{"compound": "spinel FeCr2S4", "space_group": "Fd-3m", "method": "revPBE", "lattice parameter a [Å]": 9.998, "measured": "a = 9.998 Å (spinel)"}
{"compound": "orthorhombic CuGeO3", "system": "r2SCAN+U+rVV10 relaxed structure", "method": "r2SCAN+U+rVV10 with independent particles and HSE06's gap, where absorption reaches 1 per μm", "theoretical optical bandgap [eV]": 4.01, "measured": "band gap = 3.5 eV (orthorhombic chain germanate, optical absorption)"}
{"compound": "orthorhombic GdPt", "space_group": "No. 62", "method": "PBE", "remark": "in its own antiferromagnetic order", "magnetic moment [μB per atom]": 0.0, "measured": "net moment = 3.35 μB/atom (at 4.2 K, from the spontaneous magnetisation)"}
{"compound": "IrAs3", "space_group": "Im-3", "method": "r2SCANh", "ΔEf [eV atom⁻¹]": -0.6}
{"compound": "PbF2", "space_group": "Fm-3m", "method": "HSE06", "static dielectric constant": 41, "measured": "static permittivity = 29.3 (cubic, temperature doubtful, printed as about 20 K)"}
{"compound": "lorándite TlAsS2", "method": "LDA", "ΔEf [eV atom⁻¹]": -0.2}
{"compound": "Zn2In2S5", "space_group": "R3m", "system": "on the r2SCAN+rVV10 structure", "method": "HSE06", "theoretical E_gap [eV]": 0.9, "measured": "band gap = 2.62 eV (IIIa, 300 K, direct, E perpendicular to c, reflection)"}
{"compound": "monoclinic CsInTe2", "space_group": "No. 15", "method": "RPBE", "ΔEf [eV atom⁻¹]": -0.8}
{"compound": "monoclinic K3Nb2AsSe11", "space_group": "No. 9", "method": "AM05", "ΔEf [eV atom⁻¹]": -0.7}
{"compound": "rhombohedral CoTiO3", "space_group": "No. 148", "method": "PBEsol", "remark": "without LO-TO splitting", "highest phonon wavenumber at q = 0 (without LO–TO splitting) [cm-1]": 647, "measured": "highest zone-centre phonon = 693 cm⁻¹ (ilmenite, single crystal, 300 K, polarized Raman scattering)"}
{"compound": "rhombohedral NaInSe2", "space_group": "No. 166", "system": "r²SCAN-relaxed geometry", "method": "HISS", "theoretical E_gap [eV]": 2.1}
{"compound": "orthorhombic CsSCN", "space_group": "No. 62", "method": "vdW-DF-cx", "lattice parameter a [Å]": 7.933, "cell parameter along the b axis [Å]": 6.223, "lattice constant c [Å]": 8.339, "measured": "a = 7.978, b = 6.332, c = 8.332 Å (diffraction, on the paper's own axes)"}
{"compound": "cubic EuTiO3", "space_group": "No. 221", "method": "r2SCAN", "lattice parameter a [Å]": 3.899, "measured": "a = 3.897 Å (perovskite type)"}
{"compound": "L12 YPt3", "method": "vdW-DF2", "volume [Å³ per atom]": 19, "measured": "volume = 16.93 Å³/atom (diffraction)"}
{"compound": "Hg7InS6Cl5", "space_group": "P-1", "method": "r2SCAN+D3", "volume [Å³ per atom]": 25, "measured": "volume = 25.02 Å³/atom (293 K, diffraction)"}
{"compound": "cubic Pd2ZrGa", "space_group": "No. 225", "method": "PBE0", "lattice parameter a [Å]": 6.409, "measured": "a = 6.375 Å (polycrystal, powder XRD)"}